Computed values

Calculations on Nb2S in #129 (uniaxial [110] strain of +1%) with r2SCAN+D3(BJ) yield a minimum optical phonon frequency ω_min at the Γ point (imaginary modes negative) of 72.77 cm-1.
With optPBE-vdW, we obtain for TaAsO5 in #129 (uniaxial [110] strain of -2.4%) a volume of 13.1 Å³/atom.
Calculations on TiSe2 in P63mc (-0.8% biaxial strain in the (0001) plane) with HSE06+D3(BJ) yield a near-Fermi-level density of states (DOS, window half-width ≈ 0.2 eV) of 0.210 states/eV per atom, a strain energy of 1.152 meV/atom and an average in-plane normal stress (+ tensile, − compressive) of -1.228 GPa.
Calculations on Y2GaAlN4 in #82 (with the lattice vectors of In2GaAlN4) with PBE0 yield a theoretical lowest direct bandgap of 4.577 eV.
Calculations on AcBr2I in #63 (uniaxial [010] strain of +1%) with PBEsol yield an ε_s of 10.3.
With SevenNet-0 (machine-learned potential), we obtain for Na2Li2PtO4 in C2/m a volume of 11.7 Å³/atom.
With MACE-MPA-0 (machine-learned potential), we obtain for K2BaSnI6 in #146 (remark: without LO-TO splitting) a highest optical phonon frequency at Γ of 101 cm-1.
Calculations on W2IrNi in #25 with LDA (remark: without LO-TO splitting) yield a highest optical phonon frequency at Γ of 231 cm-1.
Calculations on Cd5MgS4TeSe in #6 with PBEsol yield a hole effective mass (harmonic mean over directions) of 0.340 mₑ, a Hill shear modulus of 16.25 GPa, a Hill-averaged Young's modulus of 44.35 GPa, a largest normal-mode wavenumber at the simulation cell's Brillouin-zone center of 334.8 cm-1, an alloy formation enthalpy from the Pmm2 parent compounds Cd5MgS4Se2 and Cd5MgS4Te2 of 0.485 meV/atom and a ν_H of 0.364.
With PBEsol+DMFT, we obtain for CuNbO3 in #148 a largest long-lived d-shell local moment in the paramagnetic state of 0.052 Bohr magnetons and a max. d-shell μ_inst of 1.324 Bohr magnetons.
With r2SCAN, we obtain for SnPb3STe3 in Pmm2 a formation energy per atom of -0.47 eV atom⁻¹.
Calculations on Sn2PtSeS5 in #8 with OFR2 (remark: doubtful: it includes the strain energy of another functional's geometry) yield an alloy formation enthalpy from the P-31m parent compounds Sn2PtSe6 and Sn2PtS6 of 2.572 meV/atom.
Calculations on Ta2W2Al in I4/mmm (on the lattice of Ta2W2Cu) with r2SCAN+rVV10 yield a near-Fermi-level density of states (DOS, window half-width ≈ 0.2 eV) of 0.785 states/eV per atom.
Calculations on Al2SnI6 in #146 with PBEsol+D3(BJ) yield an electron effective mass m* of 0.68 mₑ.
Calculations on ζ′-Au5Sn (pressurized to 15 GPa) with r2SCAN yield an a-axis length of 4.978 Å, a lattice constant c of 14.12 Å, a ρ of 18.15 g/cc, a nearest-neighbor distance averaged over all atoms of 2.857 Å, a shortest Au–neighbor distance in the first coordination shell of 2.849 Å and a longest Au–neighbour distance in the first coordination sphere of 2.895 Å. Measurements on Au5Sn (ζ', hcp, R32) at ambient pressure find a density of 17.08 g/cm³. Measurements on Au5Sn (R32) at ambient pressure find a = 5.092, c = 14.333 Å (diffraction).
Calculations on orthorhombic tridymite (silicon(IV) oxide) in #20 ((001) in-plane biaxial strain of +0.5%) with PBEsol+D3(BJ) yield a theoretical lowest direct bandgap of 5.641 eV. Measurements on unstrained SiO2 (P42/mnm) find an optical gap of 8.75 eV (single crystal, 290 K, optical absorption threshold).